Simulation summary

Compound & Space group & System & measured & Functional & Result \\
\hline
Mg$_4$SSe$_3$ & Pm$\bar{3}$m & +1.6% [110] uniaxial strain & - & DFT-r2SCAN & density 3.826 g/cm³; mean distance to the nearest neighbour 2.689 Å; shortest distance from Mg to its first shell of neighbours 2.689 Å; longest distance from Mg to its first shell of neighbours 2.718 Å; mean transverse strain -0.334 % \\
Pt$_2$Ti$_2$Sr & I4/mmm & - & - & DFT-r2SCAN & density 9.104 g/cm³; mean distance to the nearest neighbour 2.738 Å; lattice constant a 4.432 Å; lattice constant c 10.65 Å; mean distance from the Ti site to its 4 nearest neighbours 2.568 Å \\
Y6Sb3AsSe2 & C2 & - & - & DFT-r2SCAN & density 5.786 g/cm³; mean distance to the nearest neighbour 2.948 Å; lattice constant a 7.360 Å; lattice constant b 12.73 Å; lattice constant c 7.352 Å; β of the conventional cell 109.4 ° \\
Cu$_2$Ta$_3$ & I4/mmm & - & - & DFT-r2SCAN & density 14.30 g/cm³; mean distance to the nearest neighbour 2.676 Å; lattice constant a 3.260 Å; lattice constant c 14.64 Å; mean distance from the Ta site to its 14 nearest neighbours 2.944 Å \\
Cu$_2$PdTi & Pmmn & - & - & DFT-r2SCAN & density 8.716 g/cm³; mean distance to the nearest neighbour 2.588 Å; lattice constant a 4.424 Å; lattice constant b 5.206 Å; lattice constant c 4.655 Å; mean distance from the Cu site to its 12 nearest neighbours 2.667 Å \\
hafnium lead carbide MAX phase & - & - & a = 3.358 Å (powder) & DFT-r2SCAN & density 13.33 g/cm³; mean distance to the nearest neighbour 2.495 Å; lattice constant a 3.370 Å; lattice constant c 14.59 Å; mean distance from the Pb site to its 12 nearest neighbours 3.251 Å \\
Al$_4$CuRu$_3$ & Pmmm & - & - & DFT-r2SCAN & density 7.490 g/cm³; mean distance to the nearest neighbour 2.519 Å; lattice constant a 3.059 Å; lattice constant b 4.128 Å; lattice constant c 8.335 Å; mean distance from the Cu site to its 14 nearest neighbours 2.741 Å \\
ZnIn$_3$ & Pm$\bar{3}$m & - & - & DFT-r2SCAN & density 7.307 g/cm³; mean distance to the nearest neighbour 3.205 Å; lattice constant a 4.533 Å; mean distance from the Zn site to its 12 nearest neighbours 3.205 Å \\
NaSr2NSe & P4/mmm & - & - & DFT-r2SCAN & density 4.014 g/cm³; mean distance to the nearest neighbour 2.631 Å; lattice constant a 5.123 Å; lattice constant c 4.591 Å; mean distance from the Na site to its 2 nearest neighbours 2.295 Å \\
CdPtMg$_2$Sr & I4mm & - & - & DFT-r2SCAN & density 6.035 g/cm³; mean distance to the nearest neighbour 2.833 Å; lattice constant a 4.383 Å; lattice constant c 12.71 Å; mean distance from the Cd site to its 5 nearest neighbours 2.951 Å \\
In2Al2As3N & Amm2 & - & - & DFT-r2SCAN & density 4.982 g/cm³; mean distance to the nearest neighbour 2.267 Å; lattice constant a 4.012 Å; lattice constant b 7.856 Å; lattice constant c 11.05 Å; mean distance from the N site to its 4 nearest neighbours 2.166 Å \\
HfCoAl5 & P4/mmm & - & - & DFT-r2SCAN & density 5.606 g/cm³; mean distance to the nearest neighbour 2.544 Å; lattice constant a 4.080 Å; lattice constant c 6.626 Å; mean distance from the Co site to its 8 nearest neighbours 2.413 Å \\
GaPtGe & F$\bar{4}$3m & - & - & DFT-r2SCAN & density 10.54 g/cm³; mean distance to the nearest neighbour 2.584 Å; lattice constant a 5.968 Å; mean distance from the Pt site to its 8 nearest neighbours 2.584 Å \\
Mg4Cu3AgSb4 & P-43m & - & - & DFT-r2SCAN & density 5.949 g/cm³; mean distance to the nearest neighbour 2.699 Å; lattice constant a 6.269 Å; mean distance from Ag to its 8 nearest neighbours 2.774 Å; mean distance from Cu to its 8 nearest neighbours 2.696 Å \\
Sr$_4$PoS$_3$ & Pm$\bar{3}$m & - & - & DFT-r2SCAN & density 4.385 g/cm³; mean distance to the nearest neighbour 3.143 Å; lattice constant a 6.285 Å; mean distance from Po to its 6 nearest neighbours 3.143 Å; mean distance from S to its 6 nearest neighbours 3.143 Å \\
Pt$_2$SSe$_2$Te & P3m1 & - & - & r²SCAN+rVV10 & density 8.755 g/cm³; mean distance to the nearest neighbour 2.518 Å; lattice constant a 3.740 Å; lattice constant c 11.08 Å; mean distance from the Pt site to its first shell of neighbours 2.504 Å \\
GaAlNb$_3$Ta$_5$Ge$_2$ & P1 & - & - & DFT-r2SCAN & density 11.67 g/cm³; mean distance to the nearest neighbour 2.645 Å; lattice constant a 5.150 Å; lattice constant b 6.274 Å; lattice constant c 6.276 Å; mean distance from Ta to its 15 nearest neighbours 3.070 Å \\
Au$_2$HfMgSi$_2$ & P$\bar{6}$m2 & - & - & DFT-r2SCAN & density 10.42 g/cm³; mean distance to the nearest neighbour 2.585 Å; lattice constant a 4.160 Å; lattice constant c 6.945 Å; mean distance from the Hf site to its 14 nearest neighbours 3.018 Å \\
HgCsBrCl$_2$ & P2$_1$/m & - & - & DFT-r2SCAN & density 3.840 g/cm³; mean distance to the nearest neighbour 2.701 Å; lattice constant a 7.954 Å; lattice constant b 6.051 Å; lattice constant c 9.475 Å; β of the conventional cell 113.3 ° \\
ZrTa$_3$N$_4$ & P$\bar{6}$m2 & - & - & DFT-r2SCAN & density 12.90 g/cm³; mean distance to the nearest neighbour 2.225 Å; lattice constant a 2.974 Å; lattice constant c 11.60 Å; mean distance from the Zr site to its 6 nearest neighbours 2.317 Å \\
Lu3GaInN5 & Imm2 & - & - & DFT-r2SCAN & density 10.31 g/cm³; mean distance to the nearest neighbour 2.279 Å; lattice constant a 3.277 Å; lattice constant b 4.696 Å; lattice constant c 16.32 Å; mean distance from the Lu site to its 6 nearest neighbours 2.332 Å \\
In$_4$AgNi & P4/mmm & - & - & DFT-r2SCAN & density 8.027 g/cm³; mean distance to the nearest neighbour 2.708 Å; lattice constant a 4.443 Å; lattice constant c 6.559 Å; mean distance from the Ag site to its 8 nearest neighbours 2.846 Å \\
Mg$_2$GeS$_4$ & I$\bar{4}$2m & - & - & DFT-r2SCAN & density 2.459 g/cm³; mean distance to the nearest neighbour 2.285 Å; lattice constant a 5.933 Å; lattice constant c 9.572 Å; mean distance from the Mg site to its 4 nearest neighbours 2.458 Å \\
SnZn$_6$Nb & P4/mmm & - & - & DFT-r2SCAN & density 7.714 g/cm³; mean distance to the nearest neighbour 2.772 Å; lattice constant a 3.920 Å; lattice constant c 8.458 Å; mean distance from the Zn site to its 12 nearest neighbours 2.847 Å \\